crystal, symmetry, case, method, theoretical band gap [eV], measured
ordered InSe0.5S0.5, No. 187, -, HSE06@PBE, 1.15, -
Al2Ga4InN8Y, No. 6, -1.2% strain applied along the [100] axis, PBE0@PBE, 3.32, -
ordered NbS0.5Se1.5, -, "isolated sheet, same cell size and shape as Re2SSe3", DFT-LDA, 0.00, -
antifluorite Cl6K2Pt, -, -, WC, 1.71, -
TiW2MoS8, P3m1, -, r²SCAN+rVV10, 0.00, -
HfSi4Ta2Ti, No. 25, -, revTPSS, 0.00, -
AsGa6P5, No. 115, +0.5% strain applied along the [100] axis, GGA-PBEsol, 1.31, -
AlO6Y3, No. 8, -, r²SCAN+D3(BJ)-ATM, 4.11, -
N4Si2Zr, No. 122, -, LAK, 3.39, -
ordered Sn0.5Si0.5O2, No. 65, -, GLLB-SC, 4.51, -
ordered W0.375Mo0.625N, No. 187, "-2.25% biaxial strain parallel to (0001), zero out-of-plane strain", GGA-PBEsol, 0.00, -
MgZnO2, P-3m1, -, GGA-PBEsol, 1.87, Mg0.5Zn0.5O (alloy): band gap 4.5 eV (film)
ZrTiSi2, Pmn21, "-4.5% uniaxial strain along [010], other dimensions held", DFT-LDA, 0.00, -
AsBaNi2Sb, No. 107, +3% strain applied along the [001] axis, GGA-PBE, 0.00, -
ordered In0.5Ga0.5N, No. 166, -, HSE06@PBE, 1.26, "In0.5Ga0.5N (alloy, wurtzite, P63mc): band gap 1.75 eV (film, 295 K, optical absorption)"
H2HfMoO6, R-3, -, GW (G0W0 from PBEsol), 2.48, -